With r2SCAN, we obtain for hexagonal Hf2ZnN in No. 194 an average volume per atom of 15.5 Å^3/atom. Calculations on TbSe2 in P4/nmm with r2SCAN yield an average volume per atom of 23.0 Å^3/atom. Calculations on monoclinic rubidium lithium molybdate (RbLiMoO4) in No. 9 with r2SCAN+rVV10 yield an average volume per atom of 17.9 Å^3/atom. Calculations on cubic V6SnAs in No. 200 with r2SCAN yield an average volume per atom of 14.0 Å^3/atom. Calculations on cubic Sr3InO in No. 221 with r2SCAN yield an average volume per atom of 28.2 Å^3/atom. Calculations on Ag4HgSi2S7 in Cc with r2SCAN yield an average volume per atom of 21.8 Å^3/atom. Calculations on tetragonal Zr2N in No. 136 with r2SCAN+rVV10 yield an average volume per atom of 16.0 Å^3/atom. In experiments on La2Ni5B4 (C2/m), the volume is 12.73 Å³/atom (diffraction). Calculations on La2Ni5B4 in C2/m with r2SCAN yield an average volume per atom of 12.6 Å^3/atom. With r2SCAN+rVV10, we obtain for tetragonal PrIr2Zn4 in No. 136 an average volume per atom of 16.8 Å^3/atom. Experiment gives Na2W2O7 (Cmce) a volume of 14.36 Å³/atom (diffraction). With r2SCAN, we obtain for orthorhombic sodium ditungstate (Na2W2O7) in No. 36 an average volume per atom of 12.6 Å^3/atom. Calculations on tetragonal Ti8CO4 in No. 115 with r2SCAN+rVV10 yield an average volume per atom of 11.4 Å^3/atom. With r2SCAN+rVV10, we obtain for tetragonal La5SbTe4 in No. 139 an average volume per atom of 33.9 Å^3/atom.